{"formula": "RuNiCo3", "sg": "I4mm", "xc": "PET-OMat-S (machine-learned potential)", "elastic constant C11 [GPa]": 147.5, "elastic constant C12 [GPa]": 215.1, "elastic constant C13 [GPa]": 173.3, "elastic constant C33 [GPa]": 259.0, "elastic constant C44 [GPa]": 125.7}
{"formula": "Sc₅N₄P", "sg": "R3̄m", "xc": "r²SCAN", "density of states within about 0.2 eV of the Fermi level [states/eV per atom]": 0.151}
{"formula": "Nb₃GeO₈", "sg": "P4/mmm", "xc": "PBE+U", "volume [Å³/atom]": 11}
{"formula": "β-silicon nitride", "sg": "P6₃/m", "case": "uniaxial strain ε = +1.5% along [0001]", "xc": "GGA-PBEsol", "mean transverse strain [%]": -0.283}
{"formula": "PbMg₂SSe₂", "sg": "P3̄m1", "xc": "GGA-PBE", "lowest optical phonon at the zone centre (negative if imaginary) [cm⁻¹]": 62.50}
{"formula": "BeZnS2", "sg": "P3m1", "xc": "GGA-PBE", "hole mass (harmonic mean over directions) [m_e]": 0.563, "shear modulus (Hill average) [GPa]": 43.03, "Young's modulus (Hill average) [GPa]": 109.1, "elastic constant C11 [GPa]": 132.6, "elastic constant C12 [GPa]": 51.07}
{"formula": "LuS (lutetium monosulfide)", "sg": "F4̄3m", "xc": "GGA-PBE", "calculated band gap [eV]": 0.0}
{"formula": "MnFe₂Ni₉ intermetallic", "sg": "P4/mmm", "xc": "WC", "density of states within about 0.4 eV of the Fermi level [states/eV per atom]": 0.788, "spin polarisation near the Fermi level [%]": -35.22, "largest spin moment on one atom [μB]": 3.284}
{"formula": "rutile hafnia", "lab value": "HfO2 (monoclinic, P21/c): smallest direct gap = 5.61 eV (powder, 300 K, diffuse reflectance)", "xc": "HSE06@PBE", "calculated smallest direct gap [eV]": 5.838}
{"formula": "Pb3Ti2O7", "sg": "I4/mmm", "case": "on the lattice of Pb3Zr2O7", "xc": "GGA-PBEsol", "mean electron mass [m_e]": 0.83}
{"formula": "indium gold oxide InAuO", "sg": "Cmme", "xc": "r2SCAN+D3(BJ)", "volume [Å³/atom]": 20}
{"formula": "HfSe2", "case": "sheet", "xc": "HSE06@PBE", "calculated band gap [eV]": 1.4}
{"formula": "NbWCo₄ intermetallic", "sg": "F4̄3m", "case": "uniaxial strain ε = +3% along [001]", "xc": "GGA-PBEsol", "volume [Å³/atom]": 12}
{"formula": "rhombohedral Sb", "sg": "R-3m", "case": "started as R-3m", "xc": "rev-vdW-DF2", "remark": "doubtful", "density of states within about 0.4 eV of the Fermi level [states/eV per atom]": 0.182}
{"formula": "manganese nickel titanium oxide MnNiTi₂O₆", "sg": "R3", "case": "under +1.12% shear between [112̄0] and [0001]", "xc": "GGA-PBE", "largest spin moment on one atom [μB]": 4.225, "energy relative to the unstrained cell [meV/atom]": 0.251, "shear stress [GPa]": 0.678}
{"formula": "TiFe₃Co₂ intermetallic", "sg": "Cmmm", "case": "biaxially strained by -2% in the (010) plane", "xc": "GGA-PBE", "remark": "doubtful", "density of states within about 0.2 eV of the Fermi level [states/eV per atom]": 0.762, "spin polarisation near the Fermi level [%]": -44.55, "largest spin moment on one atom [μB]": 2.407, "energy relative to the unstrained cell [meV/atom]": 10.46, "mean in-plane stress, positive in tension [GPa]": -6.964}
{"formula": "GeSi₃", "sg": "P3m1", "xc": "GW (G₀W₀@PBE)", "calculated smallest direct gap [eV]": 1.289}
{"formula": "CoCu₃ intermetallic", "sg": "Cmmm", "xc": "PW91", "density of states within about 0.2 eV of the Fermi level [states/eV per atom]": 0.662, "mean Fermi velocity [10⁵ m/s]": 3.499, "spin polarisation near the Fermi level [%]": -45.19, "largest spin moment on one atom [μB]": 1.266}
{"formula": "Sn₄GeSi₃", "sg": "Pm", "case": "-3% uniaxial deformation along [010], cell otherwise fixed", "xc": "GGA-PBE", "calculated band gap [eV]": 0.0}
{"formula": "B4 magnesium selenide", "xc": "PW91", "volume [Å³/atom]": 27}
{"formula": "zirconium tin sulfide ZrSnS₄", "sg": "P3̄m1", "xc": "DFT-LDA", "calculated smallest direct gap [eV]": 1.386}
{"formula": "WTa₂Ge₂Si₄", "sg": "C2", "xc": "GGA-PBEsol", "remark": "doubtful: it includes the strain energy of another functional's geometry", "energy of formation [eV/atom]": -0.4}
{"formula": "Ag₅Cl₃Br₂", "sg": "Immm", "xc": "GGA-PBEsol", "remark": "doubtful", "hole mass (harmonic mean over directions) [m_e]": 0.584}
{"formula": "LaMnZn₂ intermetallic", "sg": "P4/mmm", "case": "uniaxial strain ε = -3% along [100]", "xc": "SCAN", "net moment [μB/atom]": 1.0}